According to DFT (LDA), KLaZr<sub>2</sub>O<sub>6</sub> (Amm2) (remark: doubtful: it includes the strain energy of another functional's geometry) has a formation energy of -3.51 eV per atom.
At the PBE0 level, LaTaO<sub>4</sub> (P2/c) (+1% strain applied along the [001] axis) shows a calculated band gap of 6.28 eV.
At the DFT-PBEsol level, Sr4As2O (I4/mmm) (+1.5% uniaxial strain along [110]) shows a calculated smallest direct gap of 1.140 eV.
At the r2SCAN+rVV10 level, CuTa2P3F3 (Cm) shows a volume of 16.3 Å³ per atom.
At the DFT (LDA) level, α-GeSe (Pnma) (biaxial ε<sub>∥</sub> = -1%, (100) plane) shows a volume of 21.3 Å³ per atom. As measured, unstrained GeSe (Pnma) has a volume of 22.57 Å³/atom (diffraction).
At the DFT-PBEsol level, In2Al2S5O (C2) (-2% uniaxial strain along [100]) shows a volume of 17.6 Å³ per atom.
According to DFT-PBEsol, Li2ZrMoO6 (R3) (at 7.5 GPa) (remark: doubtful) has a mean electron effective mass of 1.42 electron masses.
According to r2SCAN+D3(BJ), GaBNAs (P-6m2) has a hole mass (harmonic mean over directions) of 0.208 m_e.
At the HSEsol level, ZrGeO<sub>4</sub> (I-4m2) (biaxial ε<sub>∥</sub> = +4.5%, (110) plane) shows a calculated smallest direct gap of 4.503 eV.
According to DFT-HSE06, Al4P2AsSb (Cm) has a calculated band gap of 1.45 eV.
At the DFT-PBE level, ordered Hf<sub>0.5</sub>Zr<sub>0.5</sub>O<sub>2</sub> (P-4m2) (biaxial ε<sub>∥</sub> = +2.4%, (001) plane) shows a volume of 11.9 Å³ per atom.
According to DFT-PBEsol, GeSi<sub>5</sub>C<sub>6</sub> (P3m1) has a calculated band gap of 1.63 eV.
According to PW91, tetragonal PbTiO<sub>3</sub> (P4mm) (+1.6% strain applied along the [001] axis) has a calculated band gap of 1.97 eV.
According to HSE06+D3(BJ), GaN has a calculated band gap of 2.98 eV. Measurements on it find a band gap of 3.39 eV (2H, direct).
At the HSE03 level, ordered PbZr<sub>0.5</sub>Ti<sub>0.5</sub>O<sub>3</sub> (Imm2) (remark: doubtful: the cell's symmetry or starting geometry may have kept it from a lower structure) shows a calculated band gap of 3.53 eV.
According to PET-MAD-S 1.6 (machine-learned potential), MgHfZr2 (Pmm2) has a shear modulus (Hill average) of 28.89 GPa, a Young's modulus (Hill average) of 76.24 GPa, a Poisson's ratio (Hill average) of 0.319, a longitudinal speed of sound in a polycrystal of 3.910 km/s, a transverse speed of sound in a polycrystal of 2.014 km/s and an elastic Debye temperature of 238.0 K.
At the DFT-PBE level, RbTlSnF<sub>6</sub> (P3m1) shows a formation energy of -2.49 eV per atom.
According to DFT-PBEsol, ordered Mg<sub>0.25</sub>Cd<sub>0.5</sub>Hg<sub>0.25</sub>Te (Cm) (-1.2% strain applied along the [001] axis) has a longest distance from Te to its first shell of neighbours of 2.818 Å and a mean transverse strain of 0.405 %.
According to MACE-MPA-0 (machine-learned potential), In<sub>4</sub>Al<sub>2</sub>P<sub>3</sub>Sb<sub>3</sub> (P3m1) (+1.5% strain applied along the [0001] axis) has a volume of 29.3 Å³ per atom.
According to DFT-PBEsol, Pt<sub>2</sub>PdNiSi<sub>4</sub> (Pm) has a lattice constant a of 5.438 Å, a lattice constant b of 3.524 Å, a lattice constant c of 5.871 Å, a density of 9.853 g/cm³, a mean distance to the nearest neighbour of 2.373 Å and a β of the conventional cell of 90.25 °.
According to WC, Li<sub>2</sub>RhInO<sub>4</sub> (P-3m1) (remark: doubtful) has a hole mass (harmonic mean over directions) of 6.952 m_e.
At the DFT-PBE level, C15 TaV2 (Fd-3m) (+1.5% uniaxial strain along [001], other dimensions held) (remark: doubtful: the average over energy may be far from the value at the Fermi level itself, and can even change the other way) shows a density of states within about 0.2 eV of the Fermi level of 1.381 states/eV per atom.
At the DFT-PBEsol level, ordered Ta<sub>1.6</sub>Nb<sub>0.4</sub>C (C2/m) shows a lowest optical phonon at the zone centre (negative if imaginary) of 82.91 cm⁻¹.
According to DFT-PBEsol, AgHg<sub>2</sub>GaS<sub>4</sub> (Pmn2<sub>1</sub>) has a hole mass (harmonic mean over directions) of 0.166 m_e.
According to SCAN, ordered HfTa<sub>0.5</sub>Nb<sub>0.5</sub>C<sub>2</sub> (Imma) (62% unlike-species pairs, Imma ordering) (remark: doubtful: it includes the strain energy of another functional's geometry) has an energy relative to the P2/m order of 7.691 meV/atom.
At the MS2 level, Fe<sub>6</sub>PtCo (P4/mmm) (biaxial ε<sub>∥</sub> = -1.5%, (110) plane) shows a density of states within about 0.2 eV of the Fermi level of 0.446 states/eV per atom, a spin polarisation near the Fermi level of -29.42 % and a largest spin moment on one atom of 2.828 μB.
According to PET-OMAD-S (machine-learned potential), WAsBi (Pmn2<sub>1</sub>) has a formation energy of 0.40 eV per atom.
According to PBE+D3(BJ), Nb<sub>3</sub>MoS<sub>8</sub> (Cm) (biaxial ε<sub>∥</sub> = +1.2%, (100) plane) has a calculated band gap of 0.00 eV.
According to DFT-PBE, chalcopyrite AgAlSe<sub>2</sub> (I-42d) (external pressure of 6 GPa) has a volume of 23.1 Å³ per atom. In the lab, AgAlSe2 (I-42d) at ambient pressure shows a volume of 23.83 Å³/atom (diffraction).
According to SevenNet-l3i5 (machine-learned potential), SnSiO<sub>3</sub> (Cm) has a lowest optical phonon at the zone centre (negative if imaginary) of 50.95 cm⁻¹.
According to PW91, Mn<sub>6</sub>ZnGeC<sub>2</sub> (P4/mmm) has a density of states within about 0.2 eV of the Fermi level of 0.761 states/eV per atom, a spin polarisation near the Fermi level of -45.36 % and a largest spin moment on one atom of 2.325 μB.
According to SevenNet-l3i5 (machine-learned potential), Ba3Ti2SnO9 (Amm2) (+0.8% uniaxial strain along [001]) has an energy relative to the unstrained cell of 0.485 meV/atom and a uniaxial stress, positive in tension of 1.420 GPa.